MgSnO₂ (P3m1, #156) by MACE-MPA-0 (machine-learned potential) -> volume 17.9 Å³ per atom
CuPt-ordered GaP₀.₅As₀.₅ by PBEsol -> volume 21.3 Å³ per atom
Al2PAs (R3m), at 4 GPa by PBE -> volume 21.1 Å³ per atom
VFeP8 (C2/c) by PBE -> volume 15.4 Å³ per atom
tripotassium phosphide (K₃P) (P6₃/mmc, #194) by PET-OMAD-S (machine-learned potential) -> volume 34.1 Å³ per atom
ordered MoSi₀.₅Ge₁.₅ (Amm2, #38) by PBE -> volume 14.9 Å³ per atom
PdPb₂ (I4/mcm, #140), ε_[001] = +1.5%, uniaxial by r2SCAN -> volume 23.8 Å³ per atom; vs experiment: unstrained PdPb2 (I4/mcm): volume 22.95 Å³/atom (diffraction)
wurtzite Si₀.₅Ge₀.₅ by PBEsol -> volume 21.4 Å³ per atom
YBi₂O₄Cl (P4/mmm, #123), ε_[001] = +1.5%, uniaxial by PET-MAD-S 1.6 (machine-learned potential) -> volume 16.9 Å³ per atom; vs experiment: unstrained YBi2O4Cl (P4/mmm): volume 16.46 Å³/atom (diffraction)
MnCoPd3Ni3 (P-4m2) by MACE-MPA-0 (machine-learned potential) (remark: not the ground state) -> volume 13.1 Å³ per atom
LaRu₂Cd₂B (P4/mmm, #123), +1.5% biaxial strain parallel to (001) by r2SCAN -> volume 18.7 Å³ per atom
Lu₂CoIn₃ (P6₃/mmc, #194), ε_[0001] = +1.2%, uniaxial by MACE-MPA-0 (machine-learned potential) -> volume 21.7 Å³ per atom
ordered Hf₀.₅Zr₀.₅O₂ (P4̄m2, #115), ε_[001] = +3.6%, uniaxial by revPBE -> volume 12.0 Å³ per atom
scandium orthotantalate (ScTaO₄) (Cmmm, #65) by MACE-MPA-0 (machine-learned potential) -> volume 12.2 Å³ per atom
Na3BiSe4 (I-43m) by LDA -> volume 24.3 Å³ per atom
niobia (Nb₂O₅) (P2/m, #10) by PBE -> volume 14.1 Å³ per atom; vs experiment: Nb2O5 (C2/c): volume 11.91 Å³/atom (diffraction)
zinc(II) sulfide (ZnS) (P3m1, #156) by MACE-MPA-0 (machine-learned potential) -> volume 20.2 Å³ per atom; vs experiment: ZnS (8-layer polytype, P63mc): volume 19.71 Å³/atom (diffraction)
NiCu4 (R-3m) by PBEsol -> volume 11.0 Å³ per atom
Heusler YAu₂In by PET-OMAD-S (machine-learned potential) -> volume 20.4 Å³ per atom; vs experiment: volume 20.47 Å³/atom (diffraction)
MoNbCN (R3m, #160), under an applied pressure of 6 GPa by MACE-MPA-0 (machine-learned potential) -> volume 10.5 Å³ per atom
CsAgO (I4/mmm, #139), +1% biaxial strain parallel to (001) by PET-MAD-S 1.6 (machine-learned potential) -> volume 27.5 Å³ per atom; vs experiment: unstrained CsAgO (I4/mmm): volume 26.96 Å³/atom (diffraction)
ZnCuCo₄S₈ (F4̄3m, #216) by PET-OMat-S (machine-learned potential) -> volume 15.6 Å³ per atom
PdPt₃SiGe₃ (Pm, #6) by r2SCAN -> volume 16.0 Å³ per atom
TiMoCo₂Si₂ (Pmc2₁, #26) by PBEsol -> volume 12.4 Å³ per atom